First-principles data

Pd6Se7Cl in Pm, dopants close together
functional: PBEsol
D(E) averaged from about 0.4 eV below to about 0.4 eV above E_F: 0.567 states/eV per atom
pairwise interaction energy ΔE_int (positive = repulsive): 0.041 eV

HfTa2Zr3GaBi2 in Amm2
functional: AM05
remark: doubtful: the reference from which the result counts may be unsound
mixing energy relative to Hf3Zr3GaBi2 and Ta3Zr3GaBi2 in the P-62m structure: -1.598 meV per atom

orthorhombic lanthanum disulfide, P_S (site 2 of 3), sublattice concentration 1/32
functional: PBEsol
remark: doubtful: the cell isn't fully relaxed
total spin magnetic moment of the cell: 0.196 Bohr magnetons
maximum atom-resolved spin moment: 0.057 Bohr magnetons

YSc2In3Se6 in C2/m, Cl_Se (site 1 of 2), sublattice concentration 1/18
functional: rMS-RPBEl
calculated occupied-unoccupied gap: 0.000 eV

Ba2In2O5 (barium indate) in Pmm2, v_In^{0} (6-fold site), periodic cell with 36 atoms
functional: PBEsol
remark: doubtful: the moment doesn't fit the electron count, so bands are partly filled on this k-mesh
calculated width of the largest electronic gap close to E_F: 1.220 eV
calculated occupied-unoccupied gap: 0.000 eV
experiment: Ba2In2O5 (Ima2): optical gap = 2.94 eV (at an unstated temperature, by diffuse reflectance spectroscopy, on a polycrystal)

Sc2VO5 in I-4, Ga substituting for V (4-fold site), 1 in 5
functional: HSE06
remark: doubtful
calculated width of the largest electronic gap close to E_F: 2.005 eV

CrAl3 in I4/mmm, Mo_Cr, sublattice concentration 1/8
functional: r²SCAN+rVV10
D(E) averaged from about 0.4 eV below to about 0.4 eV above E_F: 0.289 states/eV per atom
spin polarisation near the Fermi level: -11.71 %
total spin magnetic moment of the cell: 1.11 Bohr magnetons
maximum atom-resolved spin moment: 2.938 Bohr magnetons

NaLiTe in Pnma, (001) surface, 8.3 Å film
functional: HSE06
specific surface energy: 0.34 J m-2

TiMoTe4 in P-3m1
functional: vdW-DF3-opt1
D(E) averaged from about 0.4 eV below to about 0.4 eV above E_F: 0.411 states/eV per atom

kesterite CZTSe in I-4, Na_Cu (site 2 of 2), sublattice concentration 1/10
functional: r²SCAN+D3(BJ)
substitution energy E_sub: -1.36 eV

Hf7ZrC3N5 in P3m1
functional: r²SCAN
lattice constant a: 3.182 Å
cell length c: 21.96 Å

RuAl6 in Cmcm
functional: vdW-DF-C09
D(E) averaged from about 0.4 eV below to about 0.4 eV above E_F: 0.277 states/eV per atom

Ta3NbC in C2/m, (110) surface, film thickness 6.3 Å
functional: r²SCAN
average distance from each atom to its closest neighbor: 2.304 Å
film thickness t from the outermost nuclear positions: 5.255 Å
minimum atomic pair distance r_min: 2.022 Å

La4Se3SO4 in Cm
functional: PBEsol
remark: doubtful
direction-averaged hole mass m_h (harmonic mean): 0.635 mₑ

Sc2AuAl3 in R-3m, Au_Sc^{0}, 24-atom supercell, referenced to the pure elements
functional: r²SCAN+SOC
remark: doubtful: it includes the strain energy of another functional's geometry
E_form: 1.31 eV

In3Ga4AlN8 in Pm, Al_Ga^{0} (site 2 of 4), 32-atom supercell, referenced to the pure elements
functional: MS2
remark: doubtful: it includes the strain energy of another functional's geometry
E_form: -1.76 eV